Computed values

Q: What does DFT (PBEsol) give for MoNbO4 (space group P-421m)?
A: The elastic constant C44 is 107.5 GPa, the Poisson's ratio (Hill average) is 0.313, the longitudinal speed of sound in a polycrystal is 8.190 km/s, the transverse speed of sound in a polycrystal is 4.273 km/s and the elastic Debye temperature is 634.8 K.

Q: What does r2SCAN meta-GGA give for CrB-type ScSi?
A: The density is 3.354 g/cm³, the mean distance to the nearest neighbour is 2.600 Å, the lattice constant a is 3.995 Å, the lattice constant b is 9.892 Å, the lattice constant c is 3.661 Å and the mean distance from the Sc site to its 7 nearest neighbours is 2.822 Å.
As measured, it has a density of 3.363 g/cm³ (X-ray) and a = 3.988, b = 9.882, c = 3.659 Å (powder, experimental cell quoted from ICSD 42946, on the paper's own axes).